Formula & Space group & System & Functional & Result & measured \\
\hline
Na2CaMnCl6 & R-3 & element: Mn & PBEsol+U+V (U and V by linear response) & largest moment of an atom by PBEsol+U+V 4.53 μB & - \\
Fe2NiPtN & P4/mmm & - & PBE & magnetic moment 1.25 μB/atom & - \\
WAs2 & C2/m & - & r²SCAN+rVV10 & calculated band gap 0.00 eV & - \\
CrVO4 & I41md & - & HSE06 & volume 9.7 Å³/atom & CrVO4 (Cmcm): volume = 11.38 Å³/atom (diffraction) \\
Lu7Pd2Te2 & Imm2 & - & r2SCAN & magnetic moment 0.00 μB/atom & - \\
CoMnS2 & Pmc21 & element: Co & r²SCAN+U+V & mean U by linear response in r2SCAN 5.72 eV; mean V to the ligands by linear response in r2SCAN 0.31 eV & - \\
MgCr2SiO6 & P-1 & - & r²SCAN+U & formation energy -2.66 eV/atom & - \\
CaMg & Pm-3m & - & r2SCAN & formation energy -0.08 eV/atom & - \\
LuIn4 & C2/m & treated as non-magnetic & r2SCAN & volume 24.4 Å³/atom & - \\
ThCoSi & I41md & - & r2SCAN & volume 19.3 Å³/atom & - \\
B4P2O11 & Cm & - & r2SCAN & formation energy -2.46 eV/atom & - \\
Mg3UN4 & I4/mmm & - & r2SCAN & shear modulus 106 GPa; Young's modulus 261 GPa & - \\
CdTe & Cmcm & - & PBE & volume 40.9 Å³/atom & CdTe (F-43m): volume = 34.01 Å³/atom (diffraction) \\
Pr2CoAlO6 & C2/m & - & r2SCAN & density 7.16 g/cm³; energy above competing phases -5 meV/atom & - \\
CaBe3F8 & C2 & - & HSE06 & volume 14.8 Å³/atom & - \\
CaB12 & Fm-3m & - & PBE & formation energy -0.12 eV/atom & - \\
ordered Mg0.75Cd0.25S & Pmmm & - & r²SCAN+rVV10 & volume 18.2 Å³/atom & - \\
Pa4UOs3 & Im-3m & - & r2SCAN & formation energy -0.13 eV/atom & - \\
Rb3CdF5 & P4/mmm & - & r2SCAN & density 4.16 g/cm³; energy above competing phases 17 meV/atom; cohesive energy 3.63 eV/atom & - \\
HfWCo & Imma & - & r2SCAN & largest atomic moment 1.20 μB; magnetisation 0.00 T; size of the spin polarisation at Fermi level 0.0 %; lead of parallel spins over the best other order -15 meV per magnetic atom & - \\
ReTeS & F-43m & - & r²SCAN+rVV10 & volume 21.3 Å³/atom & volume = 21.11 Å³/atom (296 K, diffraction) \\
Ra2BaUO6 & Fm-3m & - & DD-r²SCANH with spin-orbit coupling & excess of the least direct gap over the band gap by DD-r2SCANH 0.03 eV & - \\
Pr2NiO4 & I4/mmm & - & a test of r²SCAN+U's magnetic order (no splitting calculated) & mean altermagnetic splitting in HSE06 0.000 eV & - \\
S & P3121 & - & r²SCAN+rVV10 & formation energy 0.02 eV/atom & S (monoclinic, P21/c): formation enthalpy = 0.29 kJ/mol (298 K) \\